Compound  Space group  Case  experiment  Theory  Remark  Result
scheelite-type SrMoO4  I41/a  -  highest zone-centre phonon 888 cm⁻¹ (spontaneous Raman)  PBE+U  without LO-TO splitting  highest phonon wavenumber at q = 0 (without LO–TO splitting) 872 cm-1
Ag  Fm-3m  -  volume 17.06 Å³/atom (diffraction)  r2SCAN+D4  -  volume per atom 17.0 Å³/atom
V2CAs  P63/mmc  -  -  PBE+D3  -  volume per atom 11.5 Å³/atom
gallium molybdenum sulfide GaMo$_4$S$_8$  F$\bar{4}$3m  on the r2SCAN structure  -  CAM-B3LYP  -  computed electronic band gap 3.68 eV
tetragonal CsPb2Br5  I4/mcm  -  a = 8.493, c = 15.179 Å (layered tetragonal, single crystal, 300 K, single-crystal XRD)  HSEsol  -  a-axis length 8.379 Å; c-axis lattice parameter 15.395 Å
rock-salt LaN  Fm$\bar{3}$m  -  formation enthalpy -72 kcal/mol (NaCl type)  PBE0  -  formation energy -1.40 eV per atom
TmPt2  Fd-3m  -  -  OFR2  -  formation energy -1.15 eV per atom
PbBrF  P4/nmm  -  volume 22.10 Å³/atom (diffraction)  vdW-DF-cx  -  volume per atom 21.8 Å³/atom
2H-MoSe$_2$  -  on the r2SCAN+rVV10 structure  refractive index 4.22, size of the birefringence 1.44 (layered, uniaxial, at 1550 nm, optically negative, spectroscopic ellipsometry)  r²SCAN  of the electrons alone, at long wavelengths  index of refraction (n) 3.59; Δn 1.40
Ba2SmInSe5  Cmc21  -  volume 29.67 Å³/atom (153 K, diffraction)  HSE06+D3  -  volume per atom 28.7 Å³/atom
copper nitride CuN$_3$  I4$_1$/a  -  -  r2SCAN0  of the electrons alone, at long wavelengths  index of refraction (n) 1.95; Δn 0.775
CsCl-type PdLu  Pm$\bar{3}$m  -  volume 19.91 Å³/atom (diffraction)  HSE  -  volume per atom 20.4 Å³/atom
EuIrGe3  I4mm  -  -  HSE  -  elastic modulus C$_{33}$ 172 GPa; elastic modulus C$_{44}$ 42.2 GPa; elastic modulus C$_{66}$ 45.8 GPa
wakefieldite (VYO$_4$)  -  on the r2SCAN structure  band gap 3.8 eV (zircon, single crystal, optical absorption and reflectance)  an optimally tuned hybrid with spin-orbit coupling  -  computed electronic band gap 5.17 eV
B2 AgMg  Pm$\bar{3}$m  -  C11 84 GPa (B2, single crystal, 298 K), C12 56 GPa (B2, single crystal, 298 K)  r²SCAN  -  isotropic modulus of elasticity E 84.1 GPa; Poisson coefficient ν in the isotropic approximation 0.306; elastic modulus C$_{11}$ 91.8 GPa; elastic modulus C$_{12}$ 62.3 GPa; elastic modulus C$_{13}$ 62.3 GPa; elastic modulus C$_{33}$ 91.8 GPa
magnesium sulfide MgS  F$\bar{4}$3m  on the r2SCAN structure  -  an optimally tuned hybrid  -  computed electronic band gap 5.74 eV